Computed values

aluminium phosphide (#216), using the AlAs cell parameters; GW (G0W0 from PBE); computed smallest direct gap 3.206 eV; vs measured: unstrained AlP (cubic, F-43m): smallest direct gap 3.6 eV (4.2 K, at Γ point)
orthorhombic perovskite magnesium metatitanate; DFT-LDA; computed smallest direct gap 2.402 eV; vs measured: MgTiO3 (geikielite, R-3): band gap 3.7 eV
gold trichloride (#14), shear strain of +1.5% between the [001] and [010] directions; HSE06+D3(BJ); computed smallest direct gap 2.512 eV; median energy of the optical transitions 6.008 eV
magnesium cadmium selenide (MgCdSe2) (#115); rMGGAC; computed smallest direct gap 2.809 eV
silver aluminum disulfide (#156), uniaxial strain ∥ [11-20]: -1%; GLLB-SC; computed smallest direct gap 3.156 eV; vs measured: unstrained AgAlS2 (chalcopyrite, I-42d): band gap 3.13 eV
SnPb2TeO4Br2 (#38), (100) biaxial strain, ε = +1.2%; HSE; computed smallest direct gap 2.481 eV; hole mass (harmonic mean over directions) 1.197 m_e; energy relative to the unstrained cell 1.526 meV/atom; mean in-plane stress, positive in tension 0.973 GPa
Al3NP2 (#156), using the Ga3NP2 cell parameters; B3LYP; computed smallest direct gap 1.563 eV
Mg2Cd5STe6 (#8), +2% strain along the [010] axis, no transverse cell relaxation; MS-PBEl; computed smallest direct gap 1.248 eV
rock-salt scandium mononitride, (110) biaxial strain, ε = -0.75%; HSE12; computed smallest direct gap 2.295 eV; energy relative to the unstrained cell 2.210 meV/atom; mean in-plane stress, positive in tension -3.985 GPa; vs measured: unstrained ScN (rock-salt, Fm-3m): smallest direct gap 2.1 eV
SiO2 (P212121), -1% biaxial strain in the (001) plane; HSE; computed smallest direct gap 7.439 eV; vs measured: unstrained SiO2 (P42/mnm): optical gap 8.75 eV (single crystal, 290 K, optical absorption threshold)
C7H9NO2S (P1); vdW-DF2; computed smallest direct gap 4.034 eV
Na2ScSbSe2S2 (#10); CAM-B3LYP; computed smallest direct gap 4.543 eV
Ga2PAs (Cm), +1% biaxial strain in the (010) plane; GW (G0W0 from r²SCAN); computed smallest direct gap 2.010 eV; vs measured: GaP0.5As0.5 (alloy, F-43m): smallest direct gap 2.04 eV (polycrystal, 1e+17 carriers per cm³, 300 K, electroreflectance)
Cu4P3S4 (#2), -2.4% biaxial (001) strain at constant perpendicular cell length; HSE; computed smallest direct gap 2.259 eV
ZrTi2GeO8 (#8), at a pressure of 2.5 GPa; HSEsol; computed smallest direct gap 4.484 eV
cadmium actinium oxide (CdAc2O4) (#139); HSE; computed smallest direct gap 4.151 eV
scandium selenide (ScSe2) (#12); rSCAN; computed smallest direct gap 1.059 eV
C20H14N4 (P-1), at 3 GPa; HSE06+D3; computed smallest direct gap 2.698 eV
C6Br4F8N2O6 (#2); PBE0-1/3+SOC; computed smallest direct gap 6.011 eV
silver gold sulfide (AgAuS2) (#12), (010) biaxial strain, ε = +1.5%; HSE06+D3(BJ) (remark: doubtful); computed smallest direct gap 1.630 eV
AlB5N4P2 (#187); HSE; computed smallest direct gap 1.662 eV
NaSrHfNbO6 (F-43m), +1% biaxial strain in the (001) plane; PBE0@PBE; computed smallest direct gap 5.048 eV
C2H5O3Re (P21/c); HSE06+D3; computed smallest direct gap 5.172 eV
tin(II) selenide (#87); HSE; computed smallest direct gap 1.794 eV; vs measured: SnSe (orthorhombic (GeS-type, Pnma)): smallest direct gap 1.07 eV (single crystal, 20 K, photoreflectance)